Simulation summary

When Al4As2Bi3Ga in I-4m2, tetragonal is calculated with PET-OMAD-S (machine-learned potential) (remark: without LO-TO splitting), the highest-frequency Γ mode without LO–TO splitting is 324 1/cm. When BrCdSb in P2_1/m, monoclinic is calculated with rVV10 (remark: without LO-TO splitting), the highest-frequency Γ mode without LO–TO splitting is 176 1/cm. We ran r2SCAN on Al4PN2Sb in Pm (remark: without LO-TO splitting) and found that its highest-frequency Γ mode without LO–TO splitting is 666 1/cm. When Si3Sn in C2/m, monoclinic is calculated with PBEsol (remark: without LO-TO splitting), the highest-frequency Γ mode without LO–TO splitting is 497 1/cm. We ran PBEsol on BiIn6SbTe4 in C2/m, monoclinic (remark: without LO-TO splitting) and found that its highest-frequency Γ mode without LO–TO splitting is 123 1/cm. When AlAs3Ga3N in P3m1, trigonal is calculated with HSE06 (remark: without LO-TO splitting), the highest-frequency Γ mode without LO–TO splitting is 598 1/cm. We ran r2SCAN on K2NaO4Sb in I-4, tetragonal (remark: without LO-TO splitting) and found that its highest-frequency Γ mode without LO–TO splitting is 721 1/cm. We ran PBEsol on Na2BiH in I4mm (remark: doubtful; without LO-TO splitting) and found that its highest-frequency Γ mode without LO–TO splitting is 1599 1/cm. When BiCuNa2 in Cmcm, orthorhombic is calculated with r2SCAN (remark: without LO-TO splitting), the highest-frequency Γ mode without LO–TO splitting is 223 1/cm. We ran PET-MAD-S 1.6 (machine-learned potential) on cubic boron monoarsenide (uniaxial [001] strain of -1.5%) (remark: without LO-TO splitting) and found that its highest-frequency Γ mode without LO–TO splitting is 682 1/cm. In the lab, unstrained BAs (zinc blende, F-43m) shows a highest zone-centre phonon of 698 cm⁻¹ (single crystal, 294 K, Raman spectroscopy). When CaCd2Sr in Amm2, orthorhombic is calculated with PET-OMat-S (machine-learned potential) (remark: without LO-TO splitting), the highest-frequency Γ mode without LO–TO splitting is 133 1/cm. When elpasolite Cl6Cs2KSc is calculated with r2SCAN (remark: without LO-TO splitting), the highest-frequency Γ mode without LO–TO splitting is 302 1/cm. We ran PBEsol on VRuFe4 in F-43m (on the lattice of TaRuFe4) (remark: doubtful; without LO-TO splitting) and found that its highest-frequency Γ mode without LO–TO splitting is 390 1/cm. When rutile germanium(IV) oxide in P4_2/mnm, tetragonal is calculated with r2SCAN (remark: without LO-TO splitting), the highest-frequency Γ mode without LO–TO splitting is 855 1/cm. Experimentally, it has a highest zone-centre phonon of 873 cm⁻¹ (rutile-type, 300 K, micro-Raman spectroscopy). We ran r2SCAN on Cu2HfSe3 in P2_1/m, monoclinic (remark: without LO-TO splitting) and found that its highest-frequency Γ mode without LO–TO splitting is 254 1/cm. When B20 GeRu is calculated with r2SCAN (remark: without LO-TO splitting), the highest-frequency Γ mode without LO–TO splitting is 299 1/cm.